Task: estimate the PBEsol result for MgZn2O3 (space group I-4m2, tetragonal) (remark: without LO-TO splitting).
Answer: highest phonon wavenumber at q = 0 (without LO–TO splitting) 579 cm⁻¹

Task: estimate the HSE12s result for hcp Ru (space group P63/mmc).
Answer: cell volume per atom 13 Å³/atom
Experimentally, it has a volume of 13.55 Å³/atom (diffraction).

Task: estimate the SevenNet-l3i5 (machine-learned potential) result for InGa2Al2P5 (space group C222, orthorhombic).
Answer: bulk modulus B 71 GPa

Task: estimate the HSE06+BSE result for Cs4BiSbO5 (space group Cm).
Answer: binding energy Eb of the lowest-energy direct exciton 1.266 eV and first bright exciton energy EX 2.584 eV

Q: What does rigid-ion Morse (force field) give for Mg6TiO8 (space group Fm-3m, cubic) (uniaxially strained by +1% along [001]) (remark: without LO-TO splitting)?
A: The highest phonon wavenumber at q = 0 (without LO–TO splitting) is 778 cm⁻¹.

Q: What does PBEsol+DMFT give for VFeCoSi (space group P4222, tetragonal)?
A: The maximum dynamically screened moment of a d shell in the paramagnetic state is 0.435 Bohr magnetons, the maximum equal-time d-shell moment is 1.858 Bohr magnetons and the effective mass enhancement is 1.636.

Q: What does SevenNet-l3i5 (machine-learned potential) give for Mn3Fe3Co2Ni2 (space group P4mm, tetragonal) (biaxially strained by -0.75% in the (001) plane)?
A: The cell volume per atom is 11 Å³/atom.

Task: estimate the r2SCAN result for cubic BaFeO3.
Answer: density of states within about 0.2 eV of the Fermi energy 0.131 states/eV per atom, spin polarization ratio near the Fermi energy 70.94 % and maximum atom-resolved spin moment 3.455 Bohr magnetons

Q: What does HSE06 give for PbSnCdSe3 (space group Imm2, orthorhombic) (remark: doubtful: it includes the strain energy of another functional's geometry)?
A: The formation energy per atom is -0.5 eV atom⁻¹.

Q: What does LAK give for MoWB4 (space group R-3m, rhombohedral) (R-3m ordered phase, 0% dissimilar pairs) (remark: doubtful: it includes the strain energy of another functional's geometry)?
A: The ΔE relative to the R-3m ordered structure (14% unlike pairs) is 1.432 meV/atom.

Q: What does HISS give for Co2InAg3Al4 (space group Amm2, orthorhombic)?
A: The total magnetic moment per atom is 0.2 μB per atom.

Q: What does PET-OMAD-S (machine-learned potential) give for Tl2Cu2STe (space group Amm2, orthorhombic)?
A: The formation energy per atom is -0.1 eV atom⁻¹.

Q: What does SevenNet-l3i5 (machine-learned potential) give for Ir2Te (space group P63/mmc) (on the lattice of Pt2Te)?
A: The bulk modulus B is 162 GPa.

Q: What does HSEsol give for Gd3S2F4 (space group I4/mmm) (+1.5% uniaxial strain along [001])?
A: The calculated bandgap energy is 0.0 eV.

Task: estimate the PBEsol result for Ga2B2As3Sb (space group P3m1, trigonal).
Answer: softest optical mode frequency at q = 0 (negative if unstable) 36.86 cm⁻¹

Task: estimate the MACE-MPA-0 (machine-learned potential) result for MgIr2Se6 (space group Cmmm, orthorhombic).
Answer: formation energy per atom -0.2 eV atom⁻¹